First-principles data

Q: What does rVV10 give for SnHgSe2 (R3m) (remark: without LO-TO splitting)?
A: The highest optical phonon frequency at Γ is 181 cm⁻¹.

Task: estimate the PET-MAD-S 1.6 (machine-learned potential) result for hexagonal Cu₆TaTi₂ (P6/mmm) (remark: without LO-TO splitting).
Answer: highest optical phonon frequency at Γ 275 cm⁻¹

Task: estimate the PET-OMAD-S (machine-learned potential) result for rhombohedral BaCuGeSr (R3m) (remark: without LO-TO splitting).
Answer: highest optical phonon frequency at Γ 187 cm⁻¹

Q: What does SevenNet-l3i5 (machine-learned potential) give for KH2NiPO5 (Pmn21) (remark: without LO-TO splitting)?
A: The highest optical phonon frequency at Γ is 3399 cm⁻¹.

Task: estimate the EAM (force field) result for tetragonal Fe₂NiPt₃ (P4/mmm) (remark: without LO-TO splitting).
Answer: highest optical phonon frequency at Γ 239 cm⁻¹

Task: estimate the MACE-MPA-0 (machine-learned potential) result for orthorhombic Li₂O₆RuSn (Pnn2) (remark: without LO-TO splitting).
Answer: highest optical phonon frequency at Γ 639 cm⁻¹

Q: What does SevenNet-0 (machine-learned potential) give for tetragonal CuOSeY (P4/nmm) (remark: without LO-TO splitting)?
A: The highest optical phonon frequency at Γ is 486 cm⁻¹.

Task: estimate the DFT (PBEsol) result for trigonal IrO₆Ru₂ (P3̄m1) (remark: without LO-TO splitting).
Answer: highest optical phonon frequency at Γ 599 cm⁻¹

Task: estimate the PET-MAD-S 1.6 (machine-learned potential) result for AuAgSb (F-43m) (remark: without LO-TO splitting).
Answer: highest optical phonon frequency at Γ 132 cm⁻¹

Task: estimate the DFT (PBEsol) result for monoclinic NiO₄W (P2₁/c) (remark: without LO-TO splitting).
Answer: highest optical phonon frequency at Γ 873 cm⁻¹
Measurements on NiO4W (monoclinic wolframite, P2/c) find a highest zone-centre phonon of 892 cm⁻¹ (single crystal, 300 K, polarized Raman scattering).

Task: estimate the PET-OMat-S (machine-learned potential) result for Y3RhNi (P21/m) (remark: without LO-TO splitting).
Answer: highest optical phonon frequency at Γ 218 cm⁻¹

Q: What does MACE-MPA-0 (machine-learned potential) give for tetragonal AsPt₃Y (I4mm) (remark: without LO-TO splitting)?
A: The highest optical phonon frequency at Γ is 291 cm⁻¹.

Q: What does DFT (PBEsol) give for Ru4Ir5 (I4/mmm) (remark: without LO-TO splitting)?
A: The highest optical phonon frequency at Γ is 243 cm⁻¹.

Task: estimate the DFT (PBEsol) result for monoclinic Ag₂Cu₃F₈ (C2/m) (remark: without LO-TO splitting).
Answer: highest optical phonon frequency at Γ 473 cm⁻¹

Task: estimate the PET-OMAD-S (machine-learned potential) result for monoclinic As₂InRbZn (C2/m) (remark: without LO-TO splitting).
Answer: highest optical phonon frequency at Γ 219 cm⁻¹

Q: What does PET-OMat-S (machine-learned potential) give for TiPtPdAu (I-4m2) (remark: without LO-TO splitting)?
A: The highest optical phonon frequency at Γ is 207 cm⁻¹.

Task: estimate the DFT (PBEsol) result for orthorhombic Hf₂In₃Mg (Cmmm) (remark: without LO-TO splitting).
Answer: highest optical phonon frequency at Γ 243 cm⁻¹

Task: estimate the DFT (PBEsol) result for monoclinic Cu₂Ga₇Sr₃ (C2/m) (remark: without LO-TO splitting).
Answer: highest optical phonon frequency at Γ 226 cm⁻¹

Task: estimate the AM05 result for tetragonal AgCl₃Na₂ (I4/mmm) (remark: without LO-TO splitting).
Answer: highest optical phonon frequency at Γ 186 cm⁻¹

Task: estimate the PET-MAD-S 1.6+D3(BJ) (machine-learned potential) result for monoclinic In₄SSe₃ (Pm) (remark: without LO-TO splitting).
Answer: highest optical phonon frequency at Γ 303 cm⁻¹

Q: What does DFT (PBEsol) give for monoclinic FSeTl₃ (P2₁/m) (remark: without LO-TO splitting)?
A: The highest optical phonon frequency at Γ is 229 cm⁻¹.

Task: estimate the SevenNet-0 (machine-learned potential) result for YPtAu2 (I4/mmm) (remark: without LO-TO splitting).
Answer: highest optical phonon frequency at Γ 158 cm⁻¹

Task: estimate the PET-OMAD-S (machine-learned potential) result for Sr2Pd2Ga (Fdd2) (remark: without LO-TO splitting).
Answer: highest optical phonon frequency at Γ 219 cm⁻¹

Task: estimate the PET-OMat-S (machine-learned potential) result for tetragonal GeMoSi (P4/mmm) (remark: without LO-TO splitting).
Answer: highest optical phonon frequency at Γ 394 cm⁻¹

Q: What does PET-OMat-S (machine-learned potential) give for orthorhombic AlCuNi₂ (Pmmm) (remark: without LO-TO splitting)?
A: The highest optical phonon frequency at Γ is 331 cm⁻¹.

Q: What does DFT (PBEsol) give for tetragonal FeNiZn₂ (P4/mmm) (remark: without LO-TO splitting)?
A: The highest optical phonon frequency at Γ is 272 cm⁻¹.

Task: estimate the PET-OMAD-S (machine-learned potential) result for tetragonal AuIn₃Zr₄ (P4/mmm) (remark: without LO-TO splitting).
Answer: highest optical phonon frequency at Γ 193 cm⁻¹

Q: What does PET-MAD-S 1.6 (machine-learned potential) give for trigonal Ba₂S₃Sr (P3̄m1) (remark: without LO-TO splitting)?
A: The highest optical phonon frequency at Γ is 258 cm⁻¹.

Task: estimate the DFT (PBEsol) result for tetragonal Ru₃Ta₅ (P4/mmm) (remark: without LO-TO splitting).
Answer: highest optical phonon frequency at Γ 194 cm⁻¹

Task: estimate the DFT (PBEsol) result for monoclinic Ge₂NiPd (P2₁/m) (remark: without LO-TO splitting).
Answer: highest optical phonon frequency at Γ 266 cm⁻¹

Task: estimate the DFT (r2SCAN) result for monoclinic GaIn₂Sb₃ (C2/m) (remark: doubtful: it relaxed to a cell whose proportions differ from the given one's by over 8%; without LO-TO splitting).
Answer: highest optical phonon frequency at Γ 157 cm⁻¹

Q: What does DFT (PBEsol) give for monoclinic BrClHNa (Cm) (remark: without LO-TO splitting)?
A: The highest optical phonon frequency at Γ is 1224 cm⁻¹.